| Crystal | Symmetry | System | observed | Method | Remark | Result |
|---|---|---|---|---|---|---|
| HfZr2Cu | P4/mmm | - | - | BEEF-vdW | - | density of electronic states g(E) within roughly 0.2 eV on either side of the Fermi level 0.842 states/eV per atom; Fermi velocity averaged over the Fermi surface 2.750 10⁵ m/s |
| ZnIn3PTe4 | P1 | - | - | PET-OMat-S+D3(BJ) (machine-learned potential) | - | B0 34 GPa |
| strontium titanate (SrTiO3) | R-3 | +3% biaxial strain in the (10-10) plane, other dimensions held | - | rigid-ion Morse (force field) | - | strain-induced change in total energy 19.35 meV per atom; average in-plane stress (σxx + σyy)/2 (tensile > 0) 6.965 GPa |
| Hf2TiSe3Te3 | P3m1 | at 0.5 GPa | - | HSE06+D3(BJ) | - | density of electronic states g(E) within roughly 0.2 eV on either side of the Fermi level 0.187 states/eV per atom |
| Al3InPAsSb2 | Cm | - | - | MS2 | doubtful: it includes the strain energy of another functional's geometry | heat of formation -0.32 eV/atom |
| V2Zn5In | C222 | - | - | r²SCAN | - | theoretical band gap Eg 0.00 eV |
| Be3Zn3Te4Se2 | P1 | - | - | GGA-PBEsol | doubtful: it relaxed to a cell whose proportions differ from the given one's by over 8% | heat of formation -0.45 eV/atom |
| monoclinic dicopper tin trisulfide | - | at 9 GPa | Cu2SnS3 (Cc) at ambient pressure: volume = 20.11 Å³/atom (diffraction) | HSE | - | volume per atom 18.3 Å³ per atom |
| AlCu | P6/mmm | -1.2% uniaxial strain along [1-100] | - | HSEsol | - | density of electronic states g(E) within roughly 0.2 eV on either side of the Fermi level 0.248 states/eV per atom; strain-induced change in total energy 0.394 meV per atom; axial stress under uniaxial loading (tensile positive) -1.459 GPa |
| wurtzite cadmium oxide | P63mc | - | CdO (phase not stated): band gap = 0.84 eV (low-temperature data where available) | LDA (VWN) | - | theoretical band gap Eg 0.00 eV |
| MnZn3Te4 | P-42m | +1.6% biaxial strain in the (110) plane | - | r²SCAN | - | theoretical band gap Eg 1.65 eV |
| AgPS | Pnma | -1.2% biaxial strain in the (001) plane | - | GGA-PBEsol | - | density of electronic states g(E) within roughly 0.4 eV on either side of the Fermi level 0.066 states/eV per atom; strain-induced change in total energy 1.551 meV per atom; average in-plane stress (σxx + σyy)/2 (tensile > 0) -1.065 GPa |
| CaCd3O4 | Pmmm | - | - | HSE | - | volume per atom 13.2 Å³ per atom |
| Na2Cu2ZrTe4 | C2/m | - | - | HSE | - | density of electronic states g(E) within roughly 0.2 eV on either side of the Fermi level 0.048 states/eV per atom |
| CaLaNi | I4mm | - | - | MACE-MPA-0 (machine-learned potential) | - | heat of formation -0.13 eV/atom |
| Cd4HgSe5 | R3m | at 8 GPa | - | Stillinger-Weber (force field) | without LO-TO splitting | highest optical phonon frequency at Γ 287 cm^-1 |